Computed values

Formula; Space group; System; experiment; Theory; Remark; Result
Sb2Se2Te; -; 2D sheet, in-plane ε_xx = ε_yy = +1.5%; -; r²SCAN; doubtful; ionization energy 5.67 eV
cubic Rb2MnHgF6; Fm-3m, no. 225; -; -; GGA-PBEsol; -; formation energy -2.28 eV/atom
YAu2Tl; Fm-3m; at 0.5 GPa; -; r²SCAN; -; "density of states within about 0.2 eV of the Fermi level 0.421 states/eV per atom; mean Fermi velocity 8.942 10⁵ m/s"
SnSi5; I-4m2; -; -; GGA-PBE; -; mean electron effective mass 0.29 m_e
orthorhombic WAg; Cmmm, no. 65; -; -; optB88-vdW; -; volume 16.7 Å³/atom
tetragonal Ba3TaTi2O9; P4/mmm, no. 123; [100]–[001] shear strain: +3.38%; -; SevenNet-l3i5 (machine-learned potential); -; "energy relative to the unstrained cell 4.355 meV/atom; shear stress 3.039 GPa"
GeSe; -; sheet, +0.75% uniaxial strain along a shortest lattice vector; -; GGA-PBEsol; -; "hole mass (harmonic mean over directions) 0.113 m_e; energy relative to the unstrained cell 0.243 meV/atom; uniaxial stress, positive in tension 0.328 N/m"
trigonal ordered Si0.5Ge0.25Sn0.25; P3m1, no. 156; -; -; GFN1-xTB (tight binding); -; volume 25.1 Å³/atom
Ni6MnO8; R-3m; -0.5% biaxial strain in the (0001) plane; unstrained Ni6MnO8 (Fm-3m): volume = 9.60 Å³/atom (diffraction); GGA-PBE; -; volume 9.6 Å³/atom
Al2PBr; P-6m2; at 4 GPa; -; rev-vdW-DF2; -; "lattice constant a 3.678 Å; lattice constant c 15.93 Å; density 2.933 g/cm³; mean distance to the nearest neighbour 2.408 Å; shortest distance from Br to its first shell of neighbours 2.398 Å; longest distance from Br to its first shell of neighbours 2.398 Å"
trigonal ordered In0.75Ga0.25N; P3m1, no. 156; +1.6% [0001] uniaxial strain; -; LAK; -; calculated smallest direct gap 0.382 eV
triclinic ordered In0.25Ga0.5Al0.25Sb; P1, no. 1; P1 configuration, 80% heteroatomic pairs; -; HSEsol; doubtful: it includes the strain energy of another functional's geometry; energy relative to the Cm order -2.038 meV/atom
tetragonal ordered W0.75Mo0.25O3; I4mm, no. 107; biaxial ε_∥ = +1.2%, (001) plane; -; PW91; -; calculated band gap 0.25 eV
VSiC2; P63mc; -; -; GGA-PBEsol; -; "density 3.919 g/cm³; mean distance to the nearest neighbour 1.904 Å; lattice constant a 3.104 Å; lattice constant c 10.46 Å; mean distance from the V site to its 4 nearest neighbours 1.954 Å"
tetragonal Rb4Cd2CS2; P4/mmm, no. 123; external pressure of 1.5 GPa; -; PBE+D3; -; calculated band gap 0.00 eV
t-Te; -; under uniaxial strain of -2.25% in the [11-20] direction, other dimensions fixed; unstrained Te (P3121): band gap = 0.34 eV (300 K); GGA-PBE; -; calculated band gap 0.00 eV
monoclinic ordered ZnTe0.75S0.25; Cc, no. 9; P1 configuration, 42% heteroatomic pairs; -; Stillinger-Weber (force field); -; "transverse speed of sound in a polycrystal 2.294 km/s; elastic Debye temperature 258.3 K"
monoclinic BaSnS2; P2_1/c, no. 14; biaxial ε_∥ = +3%, (010) plane; -; DFT-LDA; -; mean electron effective mass 0.39 m_e
Pb2TiSnO6; I4/m; -; -; GGA-PBE; -; mean electron effective mass 0.38 m_e
orthorhombic ordered PbHf0.5Ti0.5O3; Pmm2, no. 25; -; -; GGA-PBEsol; -; volume 13.4 Å³/atom
monoclinic ordered Zr0.5Ti0.5Se2; P2_1, no. 4; -; Zr0.5Ti0.5Se2 (P2/m): volume = 23.13 Å³/atom (diffraction); SevenNet-0 (machine-learned potential); -; volume 22.5 Å³/atom
monoclinic LiNbO3; P2_1/c, no. 14; -; LiNbO3 (R3c): volume = 10.63 Å³/atom (293 K, diffraction); PET-OMAD-S (machine-learned potential); -; volume 12.0 Å³/atom
hcp Zn; P63/mmc; -; -; LDA (VWN); -; "density of states within about 0.2 eV of the Fermi level 0.183 states/eV per atom; mean Fermi velocity 14.47 10⁵ m/s"
tetragonal ordered InP0.5As0.5; P-4m2, no. 115; under uniaxial strain of +4.5% in the [001] direction, other dimensions fixed; -; DFT-LDA; without LO-TO splitting; highest zone-center phonon frequency 286 cm-1